Simulation summary

[SevenNet-l3i5 (machine-learned potential)] monoclinic PtPdSi2 (space group P21/m, no. 11): V/N = 15.3 Å3/atom
[rigid-ion Morse (force field)] Ca4ZnO5 (space group I4/mmm), -1.5% uniaxial strain along [001]: V/N = 12.8 Å3/atom
[GFN1-xTB (tight binding)] tetragonal GaAlAs2 (space group P-4m2, no. 115): V/N = 22.8 Å3/atom
[MACE-MPA-0+D3(BJ) (machine-learned potential)] rhombohedral RbLiTa2O6 (space group R32, no. 155): V/N = 12.5 Å3/atom
[LDA] TiVS3Se (space group P3m1) (remark: doubtful): V/N = 17.4 Å3/atom
[PBE] hexagonal WCu5 (space group P6322, no. 182): V/N = 12.8 Å3/atom
[WC] Mg2SSe (space group R-3m): V/N = 18.8 Å3/atom
[LDA] zinc blende AlAs (space group F-43m, no. 216): V/N = 22.2 Å3/atom; vs lab value: volume = 22.67 Å³/atom (diffraction)
[PET-OMat-S (machine-learned potential)] rhombohedral Ti4Co7Ge3Si3 (space group R3m, no. 160), ε_biax = -3% in the (0001) plane: V/N = 12.3 Å3/atom
[optB86b-vdW] antifluorite Ir2P: V/N = 14.5 Å3/atom; vs lab value: volume = 14.19 Å³/atom (diffraction)
[PBEsol] hexagonal Nb5C6 (space group P63/mcm, no. 193): V/N = 11.7 Å3/atom
[PBE] tetragonal PbZrO2Se (space group P4mm, no. 99), ε_biax = -2% in the (100) plane: V/N = 19.6 Å3/atom
[PBEsol] tetragonal CaSrSn2O6 (space group P4/mmm, no. 123), at 12 gigapascals: V/N = 12.4 Å3/atom
[PBEsol] monoclinic Ga4AlBN6 (space group Cm, no. 8): V/N = 10.2 Å3/atom
[rigid-ion Morse (force field)] rhombohedral BaSrTi2O6 (space group R3m, no. 160) (remark: doubtful): V/N = 12.5 Å3/atom
[PBEsol] tetragonal SrNi2As2 (space group I4/mmm, no. 139): V/N = 17.2 Å3/atom
[PBEsol] cubic GaP: V/N = 20.1 Å3/atom; vs lab value: volume = 20.24 Å³/atom (diffraction)
[MACE-MPA-0+D3(BJ) (machine-learned potential)] monoclinic CuSbBr2I2 (space group P2/m, no. 10), at 1.5 gigapascals: V/N = 29.1 Å3/atom
[PBEsol] InGa2PSb2 (space group I-4m2): V/N = 27.4 Å3/atom
[PBEsol] hexagonal Ti3Co3Si2Ge (space group P-6, no. 174), ε_biax = +2% in the (0001) plane: V/N = 13.0 Å3/atom
[r2SCAN] trigonal SnCO4 (space group P321, no. 150): V/N = 14.5 Å3/atom
[r2SCAN] tetragonal Ag2InTaO5 (space group P4mm, no. 99): V/N = 14.4 Å3/atom
[PBEsol] trigonal MgHgZnO3 (space group P3m1, no. 156): V/N = 13.4 Å3/atom
[PBEsol] tetragonal EuCaTi2O6 (space group P4/mmm, no. 123): V/N = 11.5 Å3/atom